Computed values

DFT (LDA) predicts that PdAg2 in I4/mmm has a volume of 15 Å³/atom.
DFT-PBEsol predicts that orthorhombic perovskite CaIrO$_3$ has a volume of 11 Å³/atom. In the lab, CaIrO3 (Cmcm) shows a volume of 11.31 Å³/atom (205 K, diffraction).
DFT-r2SCAN predicts that rhombohedral SrAu$_6$Ge in R-3m, no. 166 has a volume of 22 Å³/atom.
DFT-r2SCAN predicts that orthorhombic BeZn$_2$S$_3$ in Imm2, no. 44 has a volume of 18 Å³/atom.
DFT-HSE06 predicts that monoclinic Sn$_2$SiTeSe$_2$S in Cm, no. 8 has a volume of 32 Å³/atom.
DFT-r2SCAN gives Zr2MoRh in Fm-3m a volume of 18 Å³/atom.
rev-vdW-DF2 predicts that Cu4Sb4Se3STe4 in Pm has a volume of 26 Å³/atom.
DFT (LDA) gives orthorhombic ordered Sn$_{0.6}$Si$_{0.2}$Ge$_{0.2}$ in Imma, no. 74 a volume of 28 Å³/atom.
DFT (LDA) predicts that monoclinic K$_2$ScSbTe$_4$ in P2/m, no. 10 has a volume of 32 Å³/atom.
EAM (force field) predicts that tetragonal Ti$_6$MoNi in I4/mmm, no. 139 (remark: doubtful: it relaxed to a cell whose proportions differ from the given one's by over 8%) has a volume of 17 Å³/atom.
DFT-r2SCAN predicts that Sr3SiCl2 in Immm has a volume of 31 Å³/atom.
DFT-PBEsol predicts that Y2Cu3AlGa in Cm has a volume of 18 Å³/atom.
DFT-PBEsol gives orthorhombic In$_2$SnGeGa$_2$Te$_6$ in Amm2, no. 38 a volume of 27 Å³/atom.
PET-OMat-S (machine-learned potential) gives triclinic CoPd$_2$Ge$_5$Sb$_3$ in P1, no. 1 a volume of 21 Å³/atom.
PET-MAD-S 1.6 (machine-learned potential) gives tetragonal Pb$_2$BaBN$_3$ in P4/mmm, no. 123 a volume of 19 Å³/atom.
PBEsol+U gives MgEr2 in I4/mmm a volume of 33 Å³/atom.
PET-OMat-S (machine-learned potential) predicts that monoclinic Au$_6$In$_2$Sn in C2/m, no. 12 has a volume of 20 Å³/atom.
DFT-PBEsol gives monoclinic Sc$_2$V$_2$O$_7$ in C2/m, no. 12 a volume of 13 Å³/atom.
DFT-PBEsol gives tetragonal Fe$_2$Al in I4/mmm, no. 139 (remark: doubtful: it relaxed to a cell whose proportions differ from the given one's by over 8%) a volume of 12 Å³/atom.
DFT-PBEsol gives tetragonal MgBeSn$_2$As$_4$ in I-4, no. 82 a volume of 25 Å³/atom.
DFT-r2SCAN predicts that monoclinic Fe$_2$Ti$_3$O$_8$ in C2/m, no. 12 has a volume of 11 Å³/atom.
DFT-PBEsol predicts that orthorhombic Mo$_2$W$_6$Cr in Immm, no. 71 has a volume of 15 Å³/atom.
DFT-r2SCAN predicts that hexagonal TiCo$_6$Sn$_6$ in P6/mmm, no. 191 (remark: doubtful) has a volume of 16 Å³/atom.
DFT-r2SCAN gives monoclinic ordered MgTe$_{0.5}$S$_{0.5}$ in Cm, no. 8 a volume of 28 Å³/atom.
CHGNet 0.3.0 (machine-learned potential) gives B-V$_2$O$_5$ in C2/c, no. 15 a volume of 11 Å³/atom. Experiment gives V2O5 (Pmmn) a volume of 12.80 Å³/atom (292 K, diffraction).
DFT (LDA) gives trigonal LaAlPbGe in P3m1, no. 156 a volume of 25 Å³/atom.
DFT-PBEsol predicts that cubic LaY$_3$Po$_4$ in Pm-3m, no. 221 has a volume of 32 Å³/atom.
DFT-PBEsol gives tetragonal Ti$_2$Sn in I4/mmm, no. 139 a volume of 18 Å³/atom. In the lab, Ti2Sn (P63/mmc) shows a volume of 17.81 Å³/atom (diffraction).
DFT-PBEsol predicts that Pb4MgSeS4 in I4/m has a volume of 25 Å³/atom.
BEEF-vdW gives orthorhombic PdSn$_4$ in Ccce, no. 68 a volume of 26 Å³/atom. Measurements on it find a volume of 23.55 Å³/atom (diffraction).
MACE-MPA-0 (machine-learned potential) gives rhombohedral GaScO$_3$ in R3c, no. 161 a volume of 11 Å³/atom.
MACE-MPA-0 (machine-learned potential) gives monoclinic Ti$_8$N$_3$O$_2$ in C2/m, no. 12 a volume of 11 Å³/atom.